First-principles data

r2SCAN predicts that monoclinic TaCl5 in C2/m, monoclinic has a cohesive energy of 3.97 eV per atom.

PBE gives antifluorite Na2S in Fm-3m a lattice constant a of 6.567 Å. Experiment gives Na2S (Fm-3m) a = 6.539 Å (antifluorite).

PBE predicts that orthorhombic BaNiF4 in Cmc2_1, orthorhombic has a spin moment of Ni of 1.59 μB. As measured, it has an ordered moment of 1.96 μB (orthorhombic, for Ni, 4.2 K).

revPBE+D3 predicts that chalcopyrite CuGaS2 in I-42d, tetragonal has an isotropic shear modulus of 35.1 GPa, an isotropic Young's modulus of 92.9 GPa, an isotropic Poisson's ratio of 0.322, an elastic constant C11 of 115 GPa, an elastic constant C12 of 72.5 GPa and an elastic constant C13 of 73.5 GPa.

HSE06+D3 gives MgCr2O4 in Cmcm an isotropic shear modulus of 114 GPa, an isotropic Young's modulus of 291 GPa, an isotropic Poisson's ratio of 0.277, an elastic constant C11 of 432 GPa, an elastic constant C12 of 127 GPa and an elastic constant C13 of 80.1 GPa.

RPA gives half-Heusler TiNiSn (single point on the r2SCAN geometry) (remark: from hcp Ti and white Sn) a formation energy of -0.6 eV/atom.

HSEsol predicts that cubic perovskite CsPbCl3 has a lattice constant a of 5.623 Å. In the lab, it shows a = 5.61 Å (cubic perovskite).

BLYP predicts that monoclinic Na2ZnGe2S6 in Cc, monoclinic (remark: it relaxed far from the starting structure) has a volume of 26 Å³/atom. As measured, it has a volume of 22.68 Å³/atom (293 K, diffraction).

r2SCANh gives cubic CaB6 in Pm-3m, cubic a bulk modulus of 157 GPa. Experiment gives CaB6 (Pm-3m) a bulk modulus of 170 GPa (powder, synchrotron XRD in a diamond anvil cell at room temperature).

r2SCAN predicts that NbRh3 in Pm-3m has a lattice constant a of 3.867 Å. Experimentally, it has a = 3.857 Å (diffraction).

r2SCANh predicts that chalcostibite CuSbS2 has a static dielectric constant of 18. When it is measured, the static permittivity is 100 (295 K, at 10 GHz, along chain axis).

HSEsol predicts that cubic Sc2O3 in Ia-3, cubic has a bulk modulus of 193 GPa. Measurements on it find a bulk modulus of 154 GPa.

HSEsol gives Ba6Ge25 clathrate (remark: perhaps far from converged in the k-mesh) a Debye temperature of 262 K. Experimentally, it has a Debye temperature of 240 K (type-IX clathrate, heat capacity).

AM05 predicts that orthorhombic CaMn2O4 in Pbcm, orthorhombic has a lattice constant a of 3.174 Å, a lattice constant b of 9.841 Å and a lattice constant c of 9.610 Å. Measurements on it find a = 3.127, b = 9.899, c = 9.627 Å (2 K, diffraction, on the paper's own axes).

LDA predicts that bismuthinite (Bi2S3) in Pnma, orthorhombic (remark: the highest polar mode's) has a TO phonon at Γ of 291 cm⁻¹.

B3LYP gives tetragonal VMoO5 in P4/n, tetragonal (using the Hubbard-U-corrected r2SCAN-rVV10 structure) a calculated band gap of 3.3 eV. Experimentally, VMoO5 (P4/n) has an optical gap of 0.9 eV (direct allowed plot, lower of two edges, photoacoustic spectroscopy).

vdW-DF3-opt2 predicts that monoclinic HfO2 has a formation energy of -3.7 eV/atom. When it is measured, the formation enthalpy is -1144.7 kJ/mol (monoclinic, 298 K).

B3LYP predicts that monoclinic Na2In2GeSe6 in Cc, monoclinic has a lattice constant a of 13.018 Å, a lattice constant b of 8.445 Å, a lattice constant c of 13.262 Å and a cell angle β of 108.52 degrees.

r2SCAN predicts that Heusler Co2FeSi has a volume of 11 Å³/atom.

optB86b-vdW gives orthorhombic SiP in Cmc2_1, orthorhombic a calculated band gap of 1.2 eV. In experiments on SiP (Cmc21), the band gap is 1.71 eV.

BLYP predicts that Bi3FeMo2O12 in C2/c (remark: in its own antiferromagnetic order) has a net magnetic moment of 0.0 μB/atom.

PBE0 gives B27 FeB a spin moment of Fe of 2.99 μB. Experiment gives it an ordered moment of 1.1 μB (for Fe, 4 K, magnetisation).

r2SCAN+rVV10 predicts that skutterudite CoAs3 has a lattice constant a of 8.175 Å. When it is measured, a = 8.206 Å (skutterudite, 298 K).

PBE0 predicts that Th3P4-type La3S4 has a net magnetic moment of 0.0 μB/atom.